Computed values

TiNbNi [Fmmm] / DFT (r2SCAN) / compression modulus 178 GPa
SrCuInTe3 [No. 11] / r2SCAN+rVV10 / compression modulus 40 GPa
LaCoGaN [No. 129] / DFT (r2SCAN) / compression modulus 121 GPa
Rb4SnS4 [P-43n] / r2SCAN+rVV10 / compression modulus 23 GPa
W8Cr [No. 139] / DFT (r2SCAN) / compression modulus 312 GPa
Ba9Ca3La4Fe8O30 [No. 1] / r2SCAN+U / compression modulus 99 GPa
ZnGa2SiAs4 [No. 121] / DFT (r2SCAN) / compression modulus 75 GPa
eta-Mo3Co3N / DFT (r2SCAN) / compression modulus 257 GPa [expt.: bulk modulus = 350 GPa (powder, X-ray diffraction in a diamond anvil cell)]
FePO4·H2O [C2/c] / r2SCAN+U / compression modulus 74 GPa
Mg4B6O12S [No. 217] / DFT (r2SCAN) / compression modulus 176 GPa
NiAs-type IrSn [P63/mmc] / DFT (r2SCAN) / compression modulus 173 GPa
Mo3RhN [No. 221] / DFT (r2SCAN) / compression modulus 298 GPa